Calculated properties

With DFT (r2SCAN), we obtain for Al$_{2}$B$_{2}$Mn$_{3}$ in Cmmm a shear modulus of 98 GPa and a Young's modulus of 231 GPa.
With r2SCAN+rVV10, we obtain for P$_{2}$Te$_{3}$ in P2$_{1}$/c a bulk modulus of 19 GPa.
Calculations on Cs2LaTh5O11N in P-3m1 with hybrid DFT (HSE06) yield a formation energy of -3.29 eV per atom.
Calculations on CO$_{2}$ in Cmce with r2SCAN+rVV10 yield a magnetic moment of 0.00 μB per atom.
With r2SCAN+U, we obtain for Ga$_{9}$Ni$_{3}$Y in R32 a bulk modulus of 111 GPa.
With DFT (r2SCAN), we obtain for CSi in R$\bar{3}$m a volume of 10.9 Å³ per atom. In the lab, CSi (R3m) shows a volume of 10.35 Å³/atom (diffraction).
With HSE06, as a correction to r2SCAN+rVV10, we obtain for the (010) facet of ordered LiGa$_{0.5}$Al$_{0.5}$TeSe in Pc (against: water) an ionisation energy by HSE06 of 6.23 eV and an electron affinity by HSE06 of 3.38 eV.
With r2SCAN+rVV10, we obtain for the (110) facet of MgPtTe in F$\bar{4}$3m a work function of 4.01 eV.
Calculations on YIn30MoSe40S8 in P1 with r2SCAN+rVV10 yield a formation energy of -0.66 eV per atom.
Calculations on B$_{2}$Pd$_{5}$ in C2/c with DFT (r2SCAN) yield a volume of 12.4 Å³ per atom. When it is measured, the volume is 12.29 Å³/atom (diffraction).
Calculations on Zn2Ge2As3P in C2 with DFT (r2SCAN) yield a formation energy of -0.24 eV per atom.
With r2SCAN+rVV10, we obtain for Al$_{3}$As$_{4}$K$_{6}$Li$_{3}$Sb$_{2}$ in Ibam a magnetic moment of 0.00 μB per atom.